We ran DFT-LDA on Fe6Co5Ni (space group Pmmm) and found that its magnetic moment is 2.13 μB per atom. When LaCrGe3 (space group P63/mmc) (non-spin-polarized) is calculated with DFT (PBE), the volume is 18.9 Å³ per atom. Experimentally, LaCrGe3 (P63/mmc) has a volume of 19.20 Å³/atom (295 K, diffraction). We ran r2SCAN+D3(BJ) on BiSbSeTe2 (space group C2/m) (under biaxial strain of +1.6% in the (100) plane) and found that its longest distance from Sb to its first shell of neighbours is 3.081 Å and its strain normal to the (100) plane is -1.821 %. We ran GLLB-SC on Rb2O6IBr (space group R3m) (+1.5% biaxial strain in the (10-10) plane) and found that its theoretical smallest direct gap is 5.448 eV. When LiS2O2Cl (space group Imm2) is calculated with PBEsol+D3(BJ), the hole mass (harmonic mean over directions) is 1.464 m_e. We ran PET-OMat-S (machine-learned potential) on TaWN2 (space group P3m1) (uniaxially strained by -1% along [0001]) and found that its volume is 12.5 Å³ per atom. When Al3As2Sb (space group P3m1) is calculated with DFT (PBEsol), the density is 3.924 g/cm³, the mean distance to the nearest neighbour is 2.490 Å, the lattice constant a is 4.125 Å, the lattice constant c is 10.12 Å and the mean distance from the Al site to its 4 nearest neighbours is 2.530 Å. We ran DFT (PBE) on CeTiO2S (space group P4/mmm) and found that its formation energy is -2.45 eV per atom.